Compound & Space group & System & Theory & Result & measured \\
\hline
FeB-type MnB & Pnma, #62 & +0.75% biaxial strain in the (010) plane & PBEsol & volume per atom 8.2 Å^3/atom & unstrained MnB (Pnma): volume = 8.58 Å³/atom (diffraction) \\
Sc$_{2}$Cu$_{2}$Al & Immm, #71 & - & r2SCAN & volume per atom 17.1 Å^3/atom & - \\
GaAlPAs & Pmm2, #25 & -1% biaxial strain in the (001) plane & PBEsol & unit cell dimension a 3.893 Å; cell parameter along the b axis 3.895 Å; c-axis lattice parameter 5.613 Å; crystal density 3.952 g/cm^3; average distance from each atom to its closest neighbor 2.385 Å; distance from arsenic to the closest atom in its first coordination shell 2.428 Å & - \\
InGa4P4Sb & R3m & - & PET-OMAD-S (machine-learned potential) & elastic stiffness constant C$_{44}$ 20.50 GPa; Poisson's ratio (Voigt–Reuss–Hill average) 0.309; theoretical Vickers hardness (H$_{v}$, empirical model) 4.466 GPa; aggregate compressional wave velocity V$_{P}$ 4.779 km/s; v$_{t}$ (polycrystal) 2.514 km/s; θ$_{D}$ from elastic constants 295.6 K & - \\